Calculated properties

Al4P2AsSb in P-42m by PET-OMAD-S (machine-learned potential) (remark: without LO-TO splitting) => highest Γ-point phonon frequency 394 cm^-1
In3GaSe4 in Cmcm by HSE => formation energy -0.56 eV atom⁻¹
Ga3AlN3As in R3m by r²SCAN (remark: without LO-TO splitting) => highest Γ-point phonon frequency 579 cm^-1
Ga7P3As2Sb2 in R3m, shear strain of +1.2% between the [11-20] and [0001] directions by PET-OMat-S (machine-learned potential) (remark: without LO-TO splitting) => highest Γ-point phonon frequency 348 cm^-1
Ba2ZnF6 in P-3m1, +0.75% uniaxial strain along [0001] by GGA-PBEsol (remark: without LO-TO splitting) => highest Γ-point phonon frequency 445 cm^-1
V4CrFe in P4/mmm, +2% biaxial (001) strain at constant perpendicular cell length by LDA => density of states N(E) averaged over approximately EF ± 0.2 eV 0.703 states/eV per atom, strain energy 16.26 meV/atom, half-trace of the in-plane stress tensor (compression negative) 10.84 GPa
M-YTaO4 in C2/c, +3% uniaxial strain along [100], other dimensions held by r²SCAN (remark: without LO-TO splitting) => highest Γ-point phonon frequency 805 cm^-1; vs measured: unstrained YTaO4 (C2/c): highest zone-centre phonon 825 cm⁻¹ (powder, Raman at room temperature)
Pt7Ni2 in P-31m, biaxial ε∥ = +2.4%, (11-20) plane by HSE12s => density of states N(E) averaged over approximately EF ± 0.2 eV 0.436 states/eV per atom, DOS spin polarization near EF -26.08 %, maximum local spin moment 1.661 μ_B
CeScSi in I4/mmm by PBEsol+SOC => calculated energy gap 0.00 eV
4H-SiC in P63mc, +3% biaxial strain in the (10-10) plane by GGA-PBEsol => strain energy 29.75 meV/atom, half-trace of the in-plane stress tensor (compression negative) 14.90 GPa
RbTlHfF6 in P312 by r²SCAN => frequency of the lowest Γ-point optical mode (negative values denote imaginary frequencies) -35.61 cm^-1, orientationally averaged electronic relative permittivity εr,∞ 2.145, isotropically averaged refractive index n(λ → ∞) 1.465, Δn (ne − no) -0.080
Sc2PdCuAl4 in Amm2 by GGA-PBEsol => density of states N(E) averaged over approximately EF ± 0.2 eV 0.314 states/eV per atom, shear modulus (VRH average) 66.36 GPa, polycrystalline Young's modulus (Hill) 165.6 GPa, polycrystalline Poisson's ratio ν (Hill average) 0.247, polycrystalline longitudinal sound velocity 6.541 km s⁻¹, shear sound speed (polycrystalline) 3.789 km s⁻¹
SnGe3C2 in P3m1, at 5 GPa by HSE (remark: without LO-TO splitting) => highest Γ-point phonon frequency 706 cm^-1
Ge in P43212 by GGA-PBEsol (remark: doubtful) => total (electronic + ionic) dielectric constant 38.0; vs measured: Ge (Fd-3m): static permittivity 16.3 (single crystal, 293 K, at 1 kHz)
Fe3Zn in Pm-3m by RPA@PBEsol (remark: doubtful: it includes the strain energy of another functional's geometry) => formation energy -0.02 eV atom⁻¹
α-AgGaO2, +2% uniaxial deformation along [11-20] by LDA => frequency of the lowest Γ-point optical mode (negative values denote imaginary frequencies) 88.57 cm^-1
Sr4ZnCdP2As2 in Pm by GGA-PBEsol => bulk modulus K 38 GPa
KNa3Te2 in P-4m2 by HSE => electron effective mass m* 0.25 m_e
Ba4SeS2Te in Pmmm by SCAN (remark: doubtful: it includes the strain energy of another functional's geometry) => formation energy -2.27 eV atom⁻¹
Cd3SSe2 in Cc by r²SCAN+rVV10 (remark: doubtful: it includes the strain energy of another functional's geometry) => formation energy -0.74 eV atom⁻¹
ZrRuAu2 in P4/mmm by GGA-PBEsol => frequency of the lowest Γ-point optical mode (negative values denote imaginary frequencies) 96.10 cm^-1, e-ph resistivity at 300 K (I ∥ ab) 14.71 micro-ohm cm, phonon resistivity ρph parallel to c at T = 300 K 14.23 micro-ohm cm, electron-phonon coupling constant λ 0.120, electron mean free path λ (300 K) 52.92 nm
zinc-blende CdS in F-43m by AFQMC => cell volume per atom 24.9 Å^3/atom; vs measured: volume 24.81 Å³/atom (diffraction)
wurtz-stannite Ag2CdSiS4 by GGA-PBEsol => frequency of the lowest Γ-point optical mode (negative values denote imaginary frequencies) 33.17 cm^-1
Rh2Co3Ni in C2/m, +1% uniaxial deformation along [001] by TM => calculated energy gap 0.00 eV